First-principles data

| Crystal | Symmetry | Case | experimental value | Theory | Remark | Result |
|---|---|---|---|---|---|---|
| Mg3Rh4Al | Im-3m, No. 229 | (310) surface plane | - | DFT (r2SCAN) | - | surface energy γ 2.04 J m-2 |
| LuNi5 | P6/mmm | (11-22) surface | - | DFT (r2SCAN) | - | surface energy γ 2.29 J m-2 |
| Ag3GeS4 | I-42m, No. 121 | - | - | DFT (r2SCAN) | - | net magnetization 0.00 Bohr magnetons per atom |
| MgMnSiO4 | Pnma, No. 62 | - | - | r²SCAN+rVV10 | - | volume 10.9 Å³ per atom |
| ZrGa4C4 | P-3m1, No. 164 | - | - | DFT (r2SCAN) | - | ρ 6.22 g cm⁻³; E_hull (compound itself excluded from the hull) 348 meV per atom; crystal binding energy relative to isolated atoms 5.16 eV/atom; D(E_F) 0.11 per eV per atom |
| Lu2MoO6 | C2/c, No. 15 | - | - | AMSET without the carriers' screening of phonons (r²SCAN's bands fitted to HSE06's, with spin-orbit coupling) | - | electron mobility at 900 K (AMSET) 0.0 cm²/(V s); (S²σ)_max (n-type, T = 900 K, AMSET) 0.3 μW/(cm K²); n-type Seebeck coefficient S (10¹⁹ cm⁻³, 900 K, AMSET) -574 μV/K; peak dimensionless figure of merit for electron carriers at 900 K with an assumed phonon thermal conductivity κ_ph 0.02; μ_e (AMSET, 900 K, second-best axis) 0.0 cm²/(V s); polar optical phonon scattering rate of electrons in the pure crystal at 900 K 707.5 per ps |
| alpha-GeSe | - | - | - | ensemble Monte Carlo (on r²SCAN's valleys corrected by HSE06) | - | percentage fall in electron velocity from its maximum on doubling the field 3 %; electron peak velocity v_peak 0.63 10⁷ cm/s; field strength at which the electron drift velocity rises to 90% of its maximum 26 kV/cm; electron mobility parallel to the electric field (Monte Carlo) 360 cm²/(V s); mean electron energy ⟨E⟩ (F = 20 kV/cm) 0.072 eV; transient electron drift velocity averaged over the initial 50 nm at 20 kV/cm 0.48 10⁷ cm/s |
| Sr3Nb2O8 | R-3m, No. 166 | - | - | an optimally tuned hybrid with spin-orbit coupling | - | calculated E_g 6.78 eV |
| Y4MgCu | F-43m, No. 216 | - | - | DFT (r2SCAN) | - | RMS Fermi velocity v_F,rms 1.10 10⁵ m/s; Drude plasma frequency for E ∥ a 1.13 eV; Drude plasma frequency for E ∥ b 1.13 eV; c-axis plasma energy ħω_p 1.13 eV |
| Pd4Cu3 | C2/m, No. 12 | (40-1) surface plane | - | DFT (r2SCAN) | - | work function φ 4.92 eV |
| Mg2ZnO3 | P-3m1, No. 164 | - | - | r²SCAN's bands fitted to HSE06's (with spin-orbit coupling) | - | energy gap E_g of the band structure used, at the HSE06+SOC level 4.96 eV |
| Ca4Bi2O9 | P-3c1, No. 165 | temperature: 300, grain: 20, mass of: Ca, mass: 24.3 | - | Boltzmann equation in r²SCAN, with Ca's mass set to 24.3 | - | share of κ_lat due to interband phonon tunnelling at room temperature (r2SCAN, Boltzmann equation, mass substitution on one element) 8.18 %; Γ_4ph/Γ_total of heat-carrying phonons at room temperature (r2SCAN, BTE, mass of one element changed) 3.4 %; phonon mean free path at 50% cumulative lattice thermal conductivity at room temperature (BTE, r2SCAN, one element's mass changed) 74.0 nm; lattice thermal conductivity along the a axis at room temperature from the Boltzmann transport equation in r2SCAN with the atomic mass of one element changed 6.31 W/mK; phonon thermal conductivity along the b axis at room temperature from r²SCAN Boltzmann transport calculations with the mass of one atomic species modified 6.31 W/mK; κ_L along c at room temperature (r2SCAN BTE, mass of one atomic species changed) 5.40 W/mK |
| Zr2Ni2P3 | C2/m, No. 12 | - | - | DFT (r2SCAN) | - | principal plasma energy ratio ħω_p,mid/ħω_p,max 0.95; solar-weighted absorptance of a planar surface 47 %; visible light transmission (VLT) at 10 nm film thickness 27 %; LSPR quality factor −ε′/ε″ (λ = 633 nm) 0.00; reflectance at 633 nm 48 %; reflectance difference between polarizations at 633 nm 3 points |
| Sr3Ni2Cu4P6 | Immm, No. 71 | - | - | DFT (r2SCAN) | - | volume 16.8 Å³ per atom |
| Sc2GeAs | Cmcm, No. 63 | - | - | phonons alone in r²SCAN, at 300 K | - | electron mean free path λ at room temperature (r2SCAN, with any SOC correction) 9.7 nm; resistivity due to electron-phonon scattering at room temperature 34.74 μΩ·cm |
| cubic BAs | - | - | bulk modulus 148 GPa (zinc blende) | r²SCAN+U+rVV10 | - | bulk modulus K 143 GPa |
| BaHo2PdO5 | P4/mbm, No. 127 | - | - | DFT (r2SCAN) | 4f moments left out | net magnetization 0.00 Bohr magnetons per atom |
| Ga2AlN3 | Cmc21, No. 36 | carriers: holes | - | a thermal average over PBEsol's bands (fitted to HSE06's, with spin-orbit coupling) | - | HSE06 hole conductivity mass m*_cond 1.792 m_e |
| Pr2Rh2Cu | Cmce | - | - | DFT (PBEsol) | - | ρ 9.03 g cm⁻³; E_hull (compound itself excluded from the hull) -17 meV per atom; D(E_F) 0.61 per eV per atom |
| La5Hg2 | C2/c, No. 15 | (011) surface plane | - | DFT (r2SCAN) | - | work function φ 2.91 eV |
| Sc6Al2O | Fm-3m | - | - | DFT (r2SCAN) | - | calculated E_g 0.00 eV |
| Sc4Ge3O12 | P-1, No. 2 | - | - | a fit to the RPA's screening (on r²SCAN's bands) | - | range-separation parameter 1.47 Å⁻¹ |
| Chevrel-phase SmMo6S8 | - | (10-11) surface plane | - | DFT (r2SCAN) | perhaps lowered by a distortion | surface energy γ 0.70 J m-2 |
| Lu3Fe7Co2 | R-3m, No. 166 | - | - | DFT (r2SCAN) | - | shear modulus μ 69 GPa; Young's modulus 175 GPa |